Simulation summary

We ran AM05 on cubic perovskite SrNbO3 (space group Pm-3m) and found that its volume is 13.0 Å³/atom. Experiment gives SrNbO3 (Pnma) a volume of 13.07 Å³/atom (diffraction).
We ran PBE on Mn3FeC3 (space group Cmcm) and found that its volume is 8.4 Å³/atom.
We ran PBE on VNb2N3 (space group P-3m1) and found that its volume is 10.1 Å³/atom.
When Sn2GeSiO8 (space group Cmm2) ((001) biaxial strain, ε = +1%) is calculated with AM05, the volume is 10.7 Å³/atom.